Computed values

Task: estimate the r²SCAN+rVV10 result for hexagonal Sr5P3F (P63/mcm) (remark: has imaginary modes; without LO-TO splitting).
Answer: top optical phonon 267 cm⁻¹

Task: estimate the r2SCAN meta-GGA result for CaCu5-type Cu5Y (remark: without LO-TO splitting).
Answer: top optical phonon 270 cm⁻¹

Q: What does r2SCAN meta-GGA give for orthorhombic UMgB2O7 (Pbcm) (remark: without LO-TO splitting)?
A: The top optical phonon is 1518 cm⁻¹.

Q: What does r2SCAN meta-GGA give for orthorhombic Hf2CaSrO6 (Pmc21) (remark: without LO-TO splitting)?
A: The top optical phonon is 803 cm⁻¹.

Task: estimate the r2SCAN meta-GGA result for tetragonal Ag2CaF8 (I422) (remark: without LO-TO splitting).
Answer: top optical phonon 576 cm⁻¹

Task: estimate the r²SCAN+rVV10 result for Ge2SeS3 (Cm) (remark: without LO-TO splitting).
Answer: top optical phonon 439 cm⁻¹

Q: What does r2SCAN meta-GGA give for NZP-type BaZr4P6O24 (remark: without LO-TO splitting)?
A: The top optical phonon is 1217 cm⁻¹.

Q: What does r2SCAN meta-GGA give for tetragonal AlGaMgO4 (P4122) (remark: without LO-TO splitting)?
A: The top optical phonon is 762 cm⁻¹.

Q: What does r²SCAN+U give for GaGeMoO6 (P42nm) (remark: without LO-TO splitting)?
A: The top optical phonon is 834 cm⁻¹.

Task: estimate the r²SCAN+U result for SnWF5 (C2/c) (remark: has imaginary modes; without LO-TO splitting).
Answer: top optical phonon 575 cm⁻¹

Task: estimate the r²SCAN+U result for triclinic MnMgBiO6 (P-1) (remark: without LO-TO splitting).
Answer: top optical phonon 661 cm⁻¹

Task: estimate the r²SCAN+U result for triclinic FeMg7Si4O16 (P-1) (remark: without LO-TO splitting).
Answer: top optical phonon 977 cm⁻¹

Task: estimate the r2SCAN meta-GGA result for orthorhombic SnCuBiS4 (Imma) (remark: without LO-TO splitting).
Answer: top optical phonon 331 cm⁻¹

Task: estimate the r²SCAN+rVV10 result for orthorhombic Ag3SbF8 (C222) (remark: has imaginary modes; without LO-TO splitting).
Answer: top optical phonon 665 cm⁻¹

Task: estimate the r2SCAN meta-GGA result for orthorhombic CoVB3 (Cmcm) (remark: without LO-TO splitting).
Answer: top optical phonon 942 cm⁻¹

Q: What does r2SCAN meta-GGA give for Ti3AlC4 (Pm-3m) (remark: without LO-TO splitting)?
A: The top optical phonon is 613 cm⁻¹.

Q: What does PBEsol+U give for ZrNbO4 (I41md) (remark: without LO-TO splitting)?
A: The top optical phonon is 775 cm⁻¹.

Q: What does r2SCAN meta-GGA give for triclinic CaSi2O5 (remark: without LO-TO splitting)?
A: The top optical phonon is 1067 cm⁻¹.

Q: What does r2SCAN meta-GGA give for monoclinic RhLa4O7 (C2/m) (remark: without LO-TO splitting)?
A: The top optical phonon is 586 cm⁻¹.

Q: What does r²SCAN+U give for LiNbO3-type FeScO3 (R3c) (remark: without LO-TO splitting)?
A: The top optical phonon is 649 cm⁻¹.

Q: What does r²SCAN+U give for monoclinic TaCoCa2O6 (P21/m) (remark: without LO-TO splitting)?
A: The top optical phonon is 879 cm⁻¹.

Task: estimate the r2SCAN meta-GGA result for rhombohedral La2OSeF2 (R-3m) (remark: without LO-TO splitting).
Answer: top optical phonon 507 cm⁻¹

Task: estimate the r2SCAN meta-GGA result for cubic Ni16Ta6Si7 (Fm-3m) (remark: without LO-TO splitting).
Answer: top optical phonon 459 cm⁻¹

Task: estimate the r2SCAN meta-GGA result for Ca2Pd2In (C2/c) (remark: without LO-TO splitting).
Answer: top optical phonon 199 cm⁻¹

Task: estimate the r²SCAN+rVV10 result for triclinic GaInZnTeS3 (P1) (remark: without LO-TO splitting).
Answer: top optical phonon 341 cm⁻¹

Q: What does r2SCAN meta-GGA give for monoclinic V2O5 (vanadium(V) oxide) (Cc) (remark: without LO-TO splitting)?
A: The top optical phonon is 1080 cm⁻¹.
Experiment gives V2O5 (layered V2O5 (PDF 41-1426), Pmmn) a highest zone-centre phonon of 996 cm⁻¹ (powder, operando Raman spectroscopy).

Q: What does r2SCAN meta-GGA give for tetragonal Ir2TbGe2 (P4/nmm) (remark: without LO-TO splitting)?
A: The top optical phonon is 298 cm⁻¹.

Task: estimate the r2SCAN meta-GGA result for orthorhombic SnPd (Pnma) (remark: without LO-TO splitting).
Answer: top optical phonon 186 cm⁻¹

Task: estimate the r2SCAN meta-GGA result for tetragonal CuNa5O2S (P4/mmm) (remark: without LO-TO splitting).
Answer: top optical phonon 664 cm⁻¹

Task: estimate the r2SCAN meta-GGA result for monoclinic Pb2O5Se (C2/m) (remark: without LO-TO splitting).
Answer: top optical phonon 844 cm⁻¹

Q: What does r²SCAN+rVV10 give for trigonal Sn2Bi2Te5 (P-3m1) (remark: without LO-TO splitting)?
A: The top optical phonon is 141 cm⁻¹.

Q: What does r²SCAN+U give for trigonal VSnMgF6 (P-31c) (remark: without LO-TO splitting)?
A: The top optical phonon is 515 cm⁻¹.